DFT results

Formula & Symmetry & Case & Functional & Result & expt. \\
\hline
hexagonal Laves phase ScOs2 & - & - & r²SCAN & net magnetic moment 0.00 μB per atom & - \\
orthorhombic palladium platinum silicide PdPtSi & Pnma, No. 62 & (001) facet & r²SCAN & surface energy 1.54 J/m² & - \\
cubic lithium copper titanium selenide LiCu3TiSe4 & P-43m, No. 215 & - & DD-r2SCANH with spin-orbit coupling & calculated band gap 2.35 eV & band gap = 1.86 eV (powder, diffuse reflectance) \\
trigonal intermetallic Pt3Au2 & P-3m1, No. 164 & - & r²SCAN & formation energy 0.03 eV per atom & - \\
SnP2O6 & C2 & - & r2SCAN+rVV10 & mean surface energy of the equilibrium shape 0.52 J/m²; share of the equilibrium shape on its main form of face 31 %; flatness of the equilibrium shape 1.66; elongation of the equilibrium shape 1.23; sphericity of the equilibrium shape 0.84; formation energy of a 5 nm particle -2.090 eV per atom & - \\
KScS2 & R-3m & (10-14) surface & GGA-PBE & surface energy 0.30 J/m² & - \\
cubic stannous fluoride & Fm-3m, No. 225 & - & HSE & calculated least direct gap 4.51 eV; calculated band gap with spin-orbit coupling 4.32 eV & - \\
cubic scandium titanium oxide Sc2Ti2O7 & Fd-3m, No. 227 & - & r²SCAN & volume 10.7 Å³ per atom & - \\